| compound | space group | case | measured | theory | remark | result |
|---|---|---|---|---|---|---|
| TiNbCr2C2 | P4mm, tetragonal | - | - | SevenNet-0 (machine-learned potential) | without LO-TO splitting | highest-frequency Γ mode without LO–TO splitting 725 cm⁻¹ |
| α-PbO2-type titania | - | +1.6% uniaxial strain along [001] | unstrained TiO2 (P42/mnm): volume 10.41 Å³/atom (diffraction) | MACE-MPA-0 (machine-learned potential) | - | cell volume per atom 10.6 A^3/atom |
| In3GaS6 | R3, rhombohedral | +1.5% uniaxial strain along [11-20] | - | GW (G0W0 from PBEsol) | doubtful: the step to a band edge, which was taken from another method's bands, may not hold here | calculated band gap 0.64 eV |
| K2Sn2Se5 | C2/c, monoclinic | - | - | HSE06@PBE | - | calculated band gap 1.59 eV |
| TiVSi4 | Amm2 | - | - | PET-OMat-S (machine-learned potential) | - | cell volume per atom 13.7 A^3/atom |
| Cd3GaN | Pm-3m | - | - | r2SCAN meta-GGA | - | density of electronic states g(E) within roughly 0.2 eV on either side of the Fermi level 0.543 states/eV per atom |
| MgZnO2 | Pmn2_1, orthorhombic | - | Mg0.5Zn0.5O (alloy): band gap 4.5 eV (film, metastable solid solution) | HSE06@PBE | - | calculated band gap 3.52 eV |
| Si5CGe4 | Imm2 | - | - | r2SCAN+rVV10 | - | cell volume per atom 18.5 A^3/atom |
| PbHfNP | - | two-dimensional (2D) nanosheet, -3% biaxial strain in its plane | - | DFT (PBE) | doubtful | average nearest-neighbor distance 2.441 Å; distance between the outermost atomic planes 4.630 Å; d_min(P–first shell) 2.817 Å; maximum first-shell P–neighbour separation r_max 2.840 Å |
| SnSiO4 | Pc, monoclinic | -2% biaxial strain in the (001) plane | - | DFT (PBEsol) | - | CBM effective mass 0.56 m₀ |
| Zn2SeTe | R3m, rhombohedral | -3% biaxial strain in the (0001) plane | - | PET-MAD-S 1.6 (machine-learned potential) | without LO-TO splitting | highest-frequency Γ mode without LO–TO splitting 217 cm⁻¹ |
| In2Si2O7 | C2/m | at 5 GPa | - | DFT (PBE) | - | CBM effective mass 0.36 m₀ |